Simulation summary

| formula | symmetry | case | expt. | functional | V/N [Å³ per atom] |
|---|---|---|---|---|---|
| MnZnS2 | Cm, #8 | -0.75% biaxial strain in the (010) plane | - | PBEsol | 19 |
| CdTe | - | -1% biaxial strain in the (111) plane | unstrained CdTe (F-43m): volume 34.01 Å³/atom (diffraction) | bond-order (force field) | 34 |
| LiFeC2O6 | R32, #155 | -1.5% uniaxial strain along [0001] | - | PBE | 10 |
| Sr2BiTaO6 | R-3, #148 | +3% biaxial strain in the (0001) plane | - | PET-OMAD-S+D3(BJ) (machine-learned potential) | 15 |
| CdZnSSe | R3m, #160 | -0.5% biaxial strain in the (0001) plane | - | Stillinger-Weber (force field) | 23 |
| GaB2N2P | P3m1, #156 | at 4 GPa | - | MACE-MPA-0 (machine-learned potential) | 9 |
| SnSi4C2Ge3 | Cm | +1% biaxial strain in the (001) plane | - | r2SCAN | 18 |
| GeSi3 | P-4m2 | - | - | r2SCAN | 21 |
| Ag3BO3 | R32, #155 | - | volume 13.59 Å³/atom (diffraction) | r2SCAN | 13 |
| In3Al3N5P | P3m1, #156 | - | - | PET-MAD-S 1.6 (machine-learned potential) | 14 |
| SnSi3C4 | P-43m | - | - | MACE-MPA-0 (machine-learned potential) | 12 |
| SrAl2TiO6 | I-42m, #121 | - | - | PBEsol | 10 |